formula & space group & case & theory & theoretical band gap [eV] & observed \\
\hline
Lu$_2$Ge$_2$O$_5$ & P-3m1 & lattice parameters set to Sc$_2$Ge$_2$O$_5$ values & r²SCAN+rVV10 & 1.1 & - \\
Mo3Nb7 & C2/m & on the lattice of Ta3Nb7 & DFT (PBEsol) & 0.0 & - \\
Nb$_4$Mo$_2$Si$_3$Ge & Imma & - & hybrid DFT (HSE06) & 0.0 & - \\
YAuOS & Cmme & -1% (001) biaxial strain & B3LYP & 1.6 & - \\
C$_4$H$_8$N$_{10}$O$_8$ & P-1 & - & RS-DDH & 5.2 & - \\
Si2H2Cl4 & P21/c & on the lattice of Ge2H2Cl4 & hybrid DFT (HSE06) & 5.7 & - \\
C$_2$H$_{12}$Ga$_2$N$_2$ & P2$_1$/c & - & B3PW91 & 6.4 & - \\
Nb$_3$TiGe$_2$Sn$_2$ & P3m1 & - & OFR2 & 0.0 & - \\
Sn$_2$BiNbO$_6$ & R3 & [11-20] axis strained uniaxially by +3% & AK13 & 2.5 & - \\
NbCo$_4$Mo$_5$ & P4/mmm & - & GAM & 0.0 & - \\
C$_{24}$H$_{16}$N$_2$ & P2$_1$/c & - & DD-r²SCANH & 3.2 & - \\
Zr$_2$PtS$_6$ & P-31m & -1% (0001) biaxial strain & vdW-DF3-opt1 & 1.1 & - \\
Zn4InAlO7 & P63/mmc & -2.4% uniaxial strain along [1-100], other dimensions held & HSE06@PBE & 3.1 & - \\
Cs$_2$HI & P4/mbm & +1% (001) biaxial strain & DFT (LDA) & 2.6 & - \\
alpha-NbO2 & I41/a & - & hybrid DFT (HSE06) & 1.5 & band gap 0.88 eV \\
φ-AgIn$_2$ & - & [110] axis strained uniaxially by +1% & DFT (r2SCAN) & 0.0 & unstrained AgIn2 (C16, I4/mcm): band gap 0 eV (a metal, no gap) \\
3R-LaCuO$_2$ & - & -1.5% (11-20) biaxial strain & r²SCAN0 & 4.7 & - \\
W$_3$MoGe$_2$Si$_6$ & Pm & [010] axis strained uniaxially by +1% & rSCAN & 0.0 & - \\
ZnGaNO & Pca2$_1$ & [100] axis strained uniaxially by -3% & hybrid DFT (HSE06) & 2.6 & - \\
InGa$_2$Sb$_3$As$_6$ & P3m1 & - & DFT (LDA) & 0.0 & - \\
C$_4$H$_{20}$B$_4$Cl$_2$N$_2$O$_6$ & P-1 & [010] axis strained uniaxially by +1.6% & rVV10 & 3.8 & - \\
Fe$_4$ZnGa$_3$ & R-3m & [1-100] axis strained uniaxially by -0.8% & HISS & 0.0 & - \\
CsLiZrF6 & P312 & -1.5% biaxial strain in the (0001) plane & GW (G₀W₀@r²SCAN) & 10.7 & - \\
Rb$_2$MnBr$_4$ & I4/mmm & lattice parameters set to Rb$_2$MnCl$_4$ values & DFT (LDA) & 0.0 & - \\
Nb3MnSi2Sn2 & P-6m2 & - & DFT (PBEsol) & 0.0 & - \\
AgIn$_3$N$_2$Se$_2$ & P-4m2 & - & hybrid DFT (HSE06) & 0.0 & - \\
LaAgF$_4$ & P4/mmm & - & hybrid DFT (HSE06) & 4.9 & - \\
Ge$_4$SiC$_5$ & R3m & - & DFT (LDA) & 0.0 & - \\
3R-gallium(II) selenide & - & uniaxial ε_[11-20] = +1.5%, ε$_⊥$ = 0 & r²SCANh & 1.8 & unstrained GaSe (R3m): band gap 2.01 eV (295 K, photoluminescence peak) \\
Mn$_4$FeNi$_3$ & Pmmm & - & vdW-DF2 & 0.0 & - \\
Cu$_3$AsS$_4$ & Pc & - & HSEsol & 0.0 & Cu3AsS4 (Pmn21): band gap 1.24 eV \\
Li$_2$AgAsSeS$_3$ & Cm & +2.4% (100) biaxial strain, out-of-plane dimension fixed & hybrid DFT (HSE06) & 2.4 & - \\